{"compound": "orthorhombic zinc germanium dinitride(010) slab", "space_group": "Pna2₁", "system": "9.6 Å thick", "method": "HSE06@PBE", "ionisation energy [eV]": 7.0}
{"compound": "Al1 Si1 Sr1", "space_group": "P6̄m2", "method": "r²SCAN", "density of electronic states g(E) within roughly 0.4 eV on either side of the Fermi level [states/eV per atom]": 0.360}
{"compound": "In4GaAs2Sb3", "space_group": "Cm", "system": "(010) surface, 6.7 Å film", "method": "r²SCAN", "ionisation energy [eV]": 4.9}
{"compound": "ordered GaAs₀.₇₅P₀.₂₅", "space_group": "P4̄3m", "system": "neutral As_Ga, relative to the pure elements, supercell of 32 atoms", "method": "PBEsol", "formation energy E_f [eV]": 2.2}
{"compound": "diniobium pentoxide", "space_group": "Pbam", "method": "MACE-MPA-0 (machine-learned potential)", "cell volume per atom [Å3/atom]": 18, "measured": "Nb2O5 (C2/c): volume 11.91 Å³/atom (diffraction)"}
{"compound": "Ni5AgIn6", "space_group": "Pmmm", "system": "Cd substituting for In (next to 2 Ag and 4 Ni), 16.7% Cd", "method": "revTPSS", "density of electronic states g(E) within roughly 0.4 eV on either side of the Fermi level [states/eV per atom]": 0.541}
{"compound": "Bi1 Sb1 Te3", "space_group": "R3m", "system": "2D slab, 1 layer thick", "method": "HSE06", "remark": "doubtful", "electron affinity (EA) [eV]": 4.2}
{"compound": "Al2 Ga1 In1 O6", "space_group": "Cm", "method": "MACE-MPA-0+D3(BJ) (machine-learned potential)", "Voigt–Reuss–Hill shear modulus [GPa]": 52.01, "Young's modulus (Voigt–Reuss–Hill average) [GPa]": 139.7, "maximum zone-centre vibrational frequency of the computational cell [cm⁻¹]": 778.9, "ΔH_mix relative to GaAlO₃ (Cm) and InAlO₃ (Cm) [meV/atom]": 57.48, "Hill-averaged Poisson ratio": 0.343, "polycrystalline longitudinal sound velocity [km/s]": 6.528}